With GGA-PBEsol, we obtain for an In dopant on a Zn site in ZnN₂O₆ (Pa3̄, cubic) (1 in 4) a substitution energy E_sub of 1.49 eV. With DFT-LDA, we obtain for LaSi2NbO8 (I-4m2) (remark: doubtful) an average electron effective mass of 3.59 m0. With GGA-PBEsol, we obtain for ZrHf₂Si₃O₁₂ (P1, triclinic) a mean Zr–neighbor distance (4 nearest neighbors) of 1.989 angstrom. Calculations on the (112̄0) facet of PdZnAl₄ intermetallic (R3̄m, rhombohedral) (4.2 Å film) with PET-MAD-S 1.6 (machine-learned potential) yield a surface formation energy of 1.30 J m-2. Calculations on L12 ZnPt₃ with MACE-MPA-0 (machine-learned potential) yield a ΔEf of -0.33 eV/atom. Calculations on the (101̄1) facet of W₆Cr₇ intermetallic (R3̄m, rhombohedral) (12.4 Å film) with GGA-PBE (remark: doubtful) yield an electronic density of states near the Fermi level (within about 0.2 eV) of 1.066 states/eV per atom. With AM05, we obtain for neutral interstitial Cs in Be₂CsBO₃F₂ (R32, rhombohedral) (36-atom cell, from the pure elements) (remark: doubtful: it includes the strain energy of another functional's geometry) a defect formation energy of 3.11 eV. With GGA-PBE, we obtain for the (110) surface of AgCoAl (I4mm) (6.1 Å film) (remark: doubtful: it includes the strain energy of another functional's geometry) a surface formation energy of 1.58 J m-2. With HSE06@PBE, we obtain for S (P3₂21, trigonal) a theoretical largest gap near EF of 3.646 eV and a theoretical HOMO-LUMO energy gap ΔEHL of 3.646 eV. As measured, S (Fddd) has a band gap of 2.5 eV. With rev-vdW-DF2, we obtain for a sheet of LiFeI4 (C2/m) (1 layer) a work function Φ of 5.93 eV. With GGA-PBE, we obtain for GeC (R3̄m, rhombohedral) an a-axis lattice constant of 3.261 angstrom, a unit cell dimension c of 16.55 angstrom, a ρ of 5.533 g/cm^3, an avg. NN distance rNN of 1.793 angstrom and a mean Ge–neighbor distance (3 nearest neighbors) of 2.020 angstrom. With r²SCAN, we obtain for the niobium antimonide Nb₃Sb (Pm3̄n, cubic) an isotropic Poisson ratio (VRH) of 0.293, a longitudinal wave velocity of the polycrystalline aggregate of 5.729 km/s, a S-wave velocity of the polycrystalline material of 3.102 km/s and an elastic-constant Debye temperature TD of 390.3 K. Measurements on it find a Debye temperature of 345 K (by calorimetry).